Simulation summary

ordered Rb0.5K0.5ClF6 (R-3, rhombohedral), +2% biaxial strain in the (11-20) plane, other dimensions held by r2SCAN meta-GGA (remark: doubtful: two programs disagree under PBEsol) => mean electron mass 4.81 m_e
21H-carborundum, -1% biaxial strain in the (0001) plane by DD-r2SCANH => calculated smallest direct gap 4.091 eV; vs expt.: unstrained SiC (3C, F-43m): smallest direct gap = 6.0 eV (298 K)
Zn2Pb4N2AsP (Pm, monoclinic) by MACE-MPA-0+D3(BJ) (machine-learned potential) (remark: doubtful: it relaxed to a cell whose proportions differ from the given one's by over 8%) => volume 22.4 Å³/atom
CuCs5As2 (R-3m, rhombohedral) by DFT (PBEsol) => hole mass (harmonic mean over directions) 0.705 m_e
mercury dichloride (HgCl2) (Pnma, orthorhombic) by rev-vdW-DF2 => volume 27.5 Å³/atom; vs expt.: volume = 27.37 Å³/atom (diffraction)
Ti2Al2O7 (C2/c, monoclinic) by r2SCAN meta-GGA => mean electron mass 2.64 m_e
CS2 (P42/mnm) by PET-OMat-S+D3(BJ) (machine-learned potential) => volume 26.7 Å³/atom
Ni2Co5Si2Ge2 (P3m1, trigonal) by MACE-MPA-0 (machine-learned potential) => energy of formation -0.30 eV/atom